DFT results

chalcopyrite cadmium silicon diphosphide; DFT (LDA); E$_{form}$: -0.22 eV atom⁻¹; vs experimental value: formation enthalpy -108.8 kJ/mol
tetragonal YRuCoB$_{2}$ (I$\bar{4}$m2, No. 119); DFT-HSE06; density of electronic states g(E) within roughly 0.4 eV on either side of the Fermi level: 0.171 states/eV per atom; frequency of the highest optical mode at Γ in the computed cell: 765.5 cm^-1
monoclinic Bi$_{2}$Te$_{2}$O$_{7}$ (C2/m, No. 12), +2% uniaxial strain along [100], other dimensions held; DFT-PBEsol (remark: without LO-TO splitting); highest-frequency Γ mode without LO–TO splitting: 675 cm^-1
baddeleyite-type NbNO (P2$_{1}$/c, No. 14); PET-OMAD-S (machine-learned potential); average volume per atom: 10.6 Å3/atom; vs experimental value: volume 10.65 Å³/atom (diffraction)
rhombohedral Cd$_{3}$HgSe$_{4}$ (R3m, No. 160); SevenNet-0 (machine-learned potential); lowest optical phonon frequency at Γ (imaginary shown as negative): 21.83 cm^-1
cubic NiCuTe (F$\bar{4}$3m, No. 216), at 20 GPa; SevenNet-l3i5 (machine-learned potential); lowest optical phonon frequency at Γ (imaginary shown as negative): 132.2 cm^-1
orthorhombic YWO$_{4}$ (Cmmm, No. 65), -3% biaxial strain in the (001) plane, other dimensions held; DFT-r2SCAN; mean nearest-neighbour distance: 1.969 angstrom; d$_{min}$(O–first shell): 1.860 angstrom; distance from oxygen to the furthest atom in its first coordination sphere: 2.340 angstrom
orthorhombic Mo$_{3}$Rh (Immm, No. 71); DFT-PBEsol; E$_{form}$: 0.09 eV atom⁻¹
tetragonal Sr$_{2}$ZnS$_{2}$F$_{2}$ (P$\bar{4}$m2, No. 115); DFT (LDA); average electron effective mass: 0.34 m0
tetragonal FePd$_{3}$Al$_{4}$ (P4/mmm, No. 123); SOGGA; K$_{0}$: 181 GPa
scheelite-type barium tungsten oxide, started as C2/c; Hartree-Fock (remark: doubtful: it includes the strain energy of another functional's geometry); E − E(I41/a): -0.190 meV/atom
Rb2LiIrI6 (P-3m1), at 2 GPa; PET-OMAD-S (machine-learned potential); average volume per atom: 32.5 Å3/atom